formula  space group  system  lab value  theory  remark  result
Nb2Mn  I4/mmm  -  -  HSE06 hybrid DFT  without LO-TO splitting  highest phonon wavenumber at q = 0 (without LO–TO splitting) 287 cm-1
Cd2SeTe  Pmmn  -  -  OFR2  -  enthalpy of formation -0.5 eV/atom
MoCo4Al5  P4/mmm  -  -  PET-OMat-S (machine-learned potential)  -  stiffness matrix element C44 131.7 GPa; Poisson's ratio ν_H in the Hill approximation 0.284; v_L (polycrystal) 6.887 km s⁻¹; polycrystalline shear wave velocity 3.784 km s⁻¹; Debye temperature from elastic constants 543.7 K
CuAu-ordered Ga2PAs  P-4m2  +2% biaxial strain in the (001) plane  -  DFT-LDA  -  strain energy 6.705 meV per atom; average in-plane stress (tensile positive) 2.485 GPa
C10H6Ga2F4N4  C2/m  -  -  HSE06+D3  -  calculated minimum direct energy gap 4.970 eV
Cu2CdSiSe2Te2  Fmm2  -  -  DFT (PBEsol)  -  enthalpy of formation -0.2 eV/atom
MnNiSn  F-43m  -  -  DFT-LDA  -  enthalpy of formation 0.1 eV/atom
Cu3Se2  R32  +2.4% biaxial strain in the (0001) plane  -  AM05  -  N(E) within ~0.2 eV of E_F 0.735 states/eV per atom
Ge6Si5C3  Cm  uniaxial strain ∥ [001]: -1%  -  AM05  -  N(E) within ~0.4 eV of E_F 0.065 states/eV per atom
Ba2Ga3Al4Ge  P-4m2  +3% (001) biaxial strain  -  r²SCAN+SOC  -  calculated band gap E_g 0.0 eV
CO2  Pbcn  at p = 4 GPa  CO2 (alpha-CO2 (cubic), Pa-3): highest zone-centre phonon = 2344 cm⁻¹ (film, 65 K, infrared transmission spectroscopy)  DFT-LDA  without LO-TO splitting  highest phonon wavenumber at q = 0 (without LO–TO splitting) 2413 cm-1
Hf4SnSe6Te4  P3m1  -  -  SG4  -  N(E) within ~0.4 eV of E_F 0.226 states/eV per atom
GdScCu4  Pmma  -  -  SevenNet-l3i5 (machine-learned potential)  -  cell volume per atom 17 Å3/atom
TiCo4Cu  F-43m  -  -  r2SCAN meta-GGA  doubtful  mass per unit volume 8.007 g/cm^3; mean nearest-neighbor separation 2.468 Å; a-axis length 6.604 Å; average Cu-site bond length (16 nearest neighbors) 2.768 Å
TiPd2O6  P-31m  -  -  MS2  doubtful  m_h* (harmonic average over directions) 1.206 m_0
NbSn3S2Se6  P2/m  -  -  HSE06 hybrid DFT  -  N(E) within ~0.4 eV of E_F 0.122 states/eV per atom
Sc4Ag2LiAl  R-3m  -  -  r2SCAN meta-GGA  -  bulk modulus B 71 GPa
MgGa  C2/m  uniaxial strain ∥ [001]: +1.6%  -  r2SCAN meta-GGA  -  c-axis length 4.900 Å
NbCo2  P63/mmc  uniaxial strain ∥ [0001]: -0.5%  -  HSE06 hybrid DFT  -  net magnetization 1.6 μ_B/atom
SrFeRhAs2  F222  F222 atomic arrangement  -  vdW-DF-cx  doubtful: it includes the strain energy of another functional's geometry  total energy with respect to the I-4m2-ordered phase -28.61 meV per atom
BiTe  Fm-3m  -  -  HSE06 hybrid DFT  doubtful  N(E) within ~0.2 eV of E_F 0.796 states/eV per atom
LaZnGa  P63mc  -  -  PET-MAD-S 1.6 (machine-learned potential)  -  stiffness matrix element C44 32.11 GPa; Poisson's ratio ν_H in the Hill approximation 0.305; v_L (polycrystal) 3.804 km s⁻¹; polycrystalline shear wave velocity 2.015 km s⁻¹; Debye temperature from elastic constants 234.8 K
PbS2  P63mc  -  -  MVS  -  m_h* (harmonic average over directions) 0.850 m_0
C10H6As4S4  Fmmm  -  -  r²SCAN+D3(BJ)-ATM  -  cell volume per atom 17 Å3/atom
Sr4Pd8Bi3Sb  Fmm2  +1.5% biaxial strain in the (010) plane  -  r2SCAN meta-GGA  -  maximum distance from Sb to its first-shell neighbors 2.743 Å; perpendicular strain ε_⊥ along the (010) normal -1.531 %
Hg5STe4  Imm2  +1% (010) biaxial strain  -  PET-OMAD-S (machine-learned potential)  -  strain energy 1.337 meV per atom; average in-plane stress (tensile positive) 0.649 GPa
Co2B3  P63/mmc  -  -  r2SCAN meta-GGA  -  mass per unit volume 6.288 g/cm^3; mean nearest-neighbor separation 1.946 Å; a-axis length 2.856 Å; c-axis length 11.23 Å; average Co-site bond length (7 nearest neighbors) 2.035 Å
Pb4GeS2Se3  R-3m  -1.5% biaxial strain parallel to (11-20), zero out-of-plane strain  -  HSE06 hybrid DFT  -  calculated band gap E_g 0.5 eV
RbZn2Br5  C2  same cell size and shape as RbZn2I5  -  WC  -  average electron effective mass 0.42 m_0
FeGeOS  P4/nmm  -  -  rev-vdW-DF2  -  enthalpy of formation -0.6 eV/atom
MnFeSi4  P4/mmm  -  -  EV93  -  N(E) within ~0.2 eV of E_F 0.524 states/eV per atom; spin polarization near E_F -37.41 %; highest spin moment of any atom 0.503 μB
LaPd4Al3  C2/m  +2% (0001) biaxial strain  -  r2SCAN meta-GGA  -  calculated band gap E_g 0.0 eV